Calculations on the (010) surface of HfZrO4 (P21/m) (5.4 Å film) with LAK yield an E_vac − E_VBM of 5.9 eV.
With r2SCAN, we obtain for the (010) surface of Sr2PdO3 (Immm) (t_film = 4.0 Å) an E_vac − E_VBM of 3.4 eV.
Calculations on the (001) surface of rock salt rubidium chloride (t_film = 16.3 Å) with vdW-DF-cx yield an E_vac − E_VBM of 5.8 eV.
With r2SCAN, we obtain for a 2D slab of BiVC2 (remark: doubtful) an E_vac − E_VBM of 6.0 eV.
Calculations on a 2D slab of Al2Cl5F with r2SCAN (remark: doubtful) yield an E_vac − E_VBM of 8.1 eV.
With PBE0@PBE, we obtain for the (110) surface of zinc-blende GaP (F-43m) (13.5 Å film) an E_vac − E_VBM of 6.1 eV. Measurements on the (110) surface of GaP (F-43m) find an ionisation energy of 6.01 eV ((110) face).
Calculations on a sheet of Ge5SiAsP5 (Cm) (2 layers) with PBE+D3(BJ) (remark: doubtful) yield an E_vac − E_VBM of 5.1 eV.
With PBE, we obtain for the (11-20) surface of SrAlGeH (P3m1) (t_film = 8.5 Å) an E_vac − E_VBM of 4.0 eV.